Simulation summary

Nb$_4$C$_3$ (space group R$\bar{3}$m, no. 166), (11$\bar{2}$0) surface plane, 6.2 Å thick layer; DFT-PBE; near-Fermi-level density of states (DOS, window half-width ≈ 0.2 eV) 0.632 states/eV per atom
ScVTa$_2$O$_8$ (space group Imm2, no. 44); RPBE; maximum site-projected spin moment 1.756 Bohr magnetons
L10 NiPd (space group P4/mmm), (110) surface, 3.8 Å film; DFT-PBEsol; near-Fermi-level density of states (DOS, window half-width ≈ 0.2 eV) 1.655 states/eV per atom; spin polarization P close to the Fermi level -72.34 %; maximum site-projected spin moment 0.922 Bohr magnetons
tellurium-I, (0001) surface plane, 11.9 Å thick layer; PBEsol+D3; calculated bandgap energy 0.19 eV; vs experiment: bulk Te (hexagonal, P3121): band gap 0.33 eV
ZrSi$_2$ (zirconium disilicide) (space group Fddd, no. 70), (001) surface plane, 4.5 Å thick layer; DFT-PBEsol; average nearest-neighbor distance 2.506 Å; film thickness measured between the outermost atomic centers 2.175 Å; shortest interatomic distance 2.422 Å
ordered Sc$_{0.5}$Al$_{0.5}$N (space group Cm, no. 8), (010) surface plane, 10.1 Å thick layer; DFT-PBEsol; electron affinity 1.59 eV
NaLiY$_2$O$_4$ (space group P2$_1$, no. 4), neutral antisite sodium on the yttrium sublattice (site 2 of 2), pure-element reservoirs, 32-atom supercell; DFT-PBE (remark: doubtful: it includes the strain energy of another functional's geometry); defect formation energy 8.74 eV
Zn2SeTe (space group P3m1), (11-20) surface, 8.3 Å film; PBE+D3 (remark: doubtful: it includes the strain energy of another functional's geometry); γ$_{surf}$ 0.38 J m⁻²
ordered Zr$_{0.5}$Hf$_{0.5}$O$_2$ (space group Pmmn, no. 59), (010) surface plane, 7.1 Å thick layer; DFT-PBE; VBM depth below vacuum 5.84 eV
ordered In$_{0.5}$Ga$_{0.5}$Sb (space group P3m1, no. 156), (11$\bar{2}$0) surface plane, 8.9 Å thick layer; PBE+D3; VBM depth below vacuum 4.68 eV
ordered PbS$_{0.5}$Se$_{0.5}$ (space group R$\bar{3}$m, no. 166), (11$\bar{2}$0) surface plane, 4.3 Å thick layer; DFT-HSE06; calculated bandgap energy 2.28 eV; vs experiment: bulk PbS0.5Se0.5 (alloy, Fm-3m): band gap 0.33 eV (300 K)
In$_2$GaAl$_3$N$_6$ (space group P31m, no. 157), (10$\bar{1}$0) surface plane, 14.8 Å thick layer; DFT-PBE; γ$_{surf}$ 1.47 J m⁻²
3R-molybdenum diselenide, free-standing 2D crystal, 5 monolayers; DFT (LDA) (remark: doubtful); VBM depth below vacuum 5.24 eV
Sb$_4$S$_4$BrI$_3$ (space group Pm, no. 6), neutral missing sulfur atom (site 3 of 4), pure-element reservoirs, 24-atom supercell; DFT (LDA) (remark: doubtful: it includes the strain energy of another functional's geometry); defect formation energy 1.59 eV
Bi2Sb4Te5Se (space group P3m1); PBE+D3(BJ); mass per unit volume 7.196 g/cm^3; average nearest-neighbor distance 3.026 Å; lattice parameter a 4.306 Å; unit-cell edge length c 23.31 Å; average bond length from Bi to its 3 closest atoms 3.023 Å; average bond length from Sb to its 3 closest atoms 3.004 Å
γ-lithium aluminum oxide, (001) surface plane, 11.0 Å thick layer; DFT-HSE06; VBM depth below vacuum 7.51 eV
Ga$_5$Al$_2$As$_7$ (space group Cm, no. 8), neutral arsenic self-interstitial, pure-element reservoirs, 42-atom supercell; DFT-PBE (remark: doubtful: it includes the strain energy of another functional's geometry); defect formation energy 3.48 eV
ZrSnS3Se (space group P3m1), neutral Se vacancy, 24-atom cell, from the pure elements; DFT (LDA) (remark: doubtful: it includes the strain energy of another functional's geometry); defect formation energy 3.47 eV
HfZr$_2$CN$_2$ (space group P3m1, no. 156); DFT-r2SCAN; near-Fermi-level density of states (DOS, window half-width ≈ 0.4 eV) 0.273 states/eV per atom
Sc$_5$Ta$_5$Ge$_6$ (space group Pm, no. 6), neutral missing tantalum atom (site 1 of 4), pure-element reservoirs, 32-atom supercell; DFT-PBE; defect formation energy 1.73 eV
PtSeS, free-standing 2D crystal; GFN1-xTB (tight binding) (remark: doubtful: the cell and its end members may not have kept one structure); mixing energy relative to isostructural PtS$_2$ and PtSe$_2$ sheets -13.82 meV per atom
Mo (molybdenum), (110)-oriented film, ≈9 Å thick, Mo → Fe substitution at the outermost Mo sites; DFT-PBEsol; net magnetic moment μ 1.27 μB/atom
InBP$_2$ (space group R3m, no. 160), (11$\bar{2}$0) surface plane, 7.3 Å thick layer; DFT-r2SCAN; average nearest-neighbor distance 2.087 Å; film thickness measured between the outermost atomic centers 6.545 Å; shortest interatomic distance 1.920 Å
MoSeTe (space group P6$_3$mc, no. 186); PBE+D3(BJ); calculated lowest direct band-gap energy E$_{dir}$ 1.300 eV